Calculated properties

| Formula | Space group | Case | Theory | Remark | Result | expt. |
|---|---|---|---|---|---|---|
| MnFeB2 | P21/m | +1% biaxial strain in the (001) plane | MACE-MPA-0 (machine-learned potential) | - | atomic volume 7.9 Å^3/atom | - |
| ordered SrZr0.5Hf0.5O3 | Pmm2 | - | DFT-PBEsol | doubtful | reciprocal of the direction-averaged inverse hole effective mass 1.367 mₑ | - |
| AsAlO3 | R3m | at 6 GPa | DFT-PBE | - | reciprocal of the direction-averaged inverse hole effective mass 1.388 mₑ | - |
| ordered Sn0.5Ge0.5Te | R-3m | - | DFT-PBE | doubtful: the gap is so narrow that the bands may be inverted | conduction-band effective mass 0.10 mₑ | - |
| Te2V2O9 | Fdd2 | +1.5% biaxial strain in the (001) plane | PET-OMat-S (machine-learned potential) | - | atomic volume 14.4 Å^3/atom | unstrained Te2V2O9 (Fdd2): volume 13.21 Å³/atom (diffraction) |
| ordered CdS0.5Te0.5 | P3m1 | - | optB88-vdW | - | atomic volume 31.4 Å^3/atom | - |
| AsI3 | R-3 | +0.8% uniaxial strain along [1-100] | r²SCAN+D3(BJ) | doubtful | reciprocal of the direction-averaged inverse hole effective mass 1.411 mₑ | - |
| ordered GaP0.5As0.25Sb0.25 | R3m | - | PBE+D3(BJ) | - | calculated bandgap energy 0.00 eV | - |